{"compound": "BeCu₂Cl₄", "space_group": "I4̄2m", "system": "neutral vacancy on the beryllium sublattice, 35-atom cell, chemical potentials of the pure elements", "method": "PET-OMat-S (machine-learned potential)", "formation energy E_f [eV]": 2.69}
{"compound": "TiAl₂", "space_group": "Cmmm", "system": "ruthenium-on-titanium substitution, sublattice concentration 1/12", "method": "SOGGA", "remark": "doubtful: it includes the strain energy of another functional's geometry", "substitution energy E_sub [eV]": 0.56}
{"compound": "NaZr₂TiF₁₁", "space_group": "C2/m", "system": "neutral native titanium interstitial, calculated in a cell of 30 atoms", "method": "PBEsol", "density of states N(E) averaged over approximately E_F ± 0.4 eV [states/eV per atom]": 0.279, "electron spin polarization in an energy window around E_F [%]": 54.61, "total magnetic moment per cell [Bohr magnetons]": 4, "largest local spin magnetic moment μ_spin [Bohr magnetons]": 1.130}
{"compound": "Ga₂Te₅", "space_group": "Cmc2₁", "system": "two-dimensional structure, 1-layer slab", "method": "LDA", "theoretical VBM–CBM gap [eV]": 0.91, "measured": "Ga2Te5 (I4/m): smallest direct gap = 1.36 eV (film, optical absorption corrected for scattering)"}
{"compound": "Cs₂PtF₆", "space_group": "Fm3̄m", "method": "r²SCAN", "volume per atom [Å3/atom]": 20.3}
{"compound": "Ti₃MoC₃N (112̄0) surface", "space_group": "R3m", "system": "slab thickness = 7.6 Å", "method": "HSE06", "theoretical VBM–CBM gap [eV]": 0.00}
{"compound": "RbK₃Na₂Li₂Te₄", "space_group": "Fmm2", "method": "PBEsol", "m_e* [m0]": 0.22}
{"compound": "Ba₂UCoO₆", "space_group": "Fm3̄m", "method": "PBEsol+SOC", "largest local spin magnetic moment μ_spin [Bohr magnetons]": 2.459, "magnitude of the largest atomic orbital magnetic moment [Bohr magnetons]": 0.246}
{"compound": "SnSi₂Ge₃", "space_group": "Cc", "system": "neutral native tin interstitial, 36-atom cell, chemical potentials of the pure elements", "method": "vdW-DF2", "remark": "doubtful: it includes the strain energy of another functional's geometry", "formation energy E_f [eV]": 5.64}
{"compound": "YRhF6", "space_group": "R-3", "system": "Mn substituting for Rh, 1 in 4", "method": "PBEsol", "total magnetic moment per cell [Bohr magnetons]": 4, "largest local spin magnetic moment μ_spin [Bohr magnetons]": 3.385}
{"compound": "Ca3Mg2Au3", "space_group": "P63/mcm", "system": "neutral Au-on-Mg antisite, 32-atom cell", "method": "r2SCAN-L", "density of states N(E) averaged over approximately E_F ± 0.4 eV [states/eV per atom]": 0.527}
{"compound": "MnVSb₂O₈", "space_group": "Cmmm", "method": "r²SCAN", "net magnetic moment μ [μ_B/atom]": 0.50}
{"compound": "MgHg4Se5", "space_group": "I-4m2", "system": "(100) surface, 6.5 Å film", "method": "r²SCAN", "mean nearest-neighbour (NN) spacing [Å]": 2.604, "film thickness measured between the outermost atomic centers [Å]": 4.804, "shortest interatomic distance [Å]": 2.514}
{"compound": "Cu₂CdSiS₂Se₂", "space_group": "Fmm2", "system": "iodine-on-selenium substitution, sublattice concentration 1/8", "method": "r²SCAN", "substitution energy E_sub [eV]": 2.14}
{"compound": "bcc W", "method": "PET-MAD-S 1.6 (machine-learned potential)", "compression modulus [GPa]": 234, "measured": "bulk modulus = 323.2 GPa (bcc)"}
{"compound": "Cs₂BiF₆", "space_group": "Fm3̄m", "method": "mBEEF", "remark": "doubtful: it includes the strain energy of another functional's geometry", "enthalpy of formation [eV/atom]": -2.59}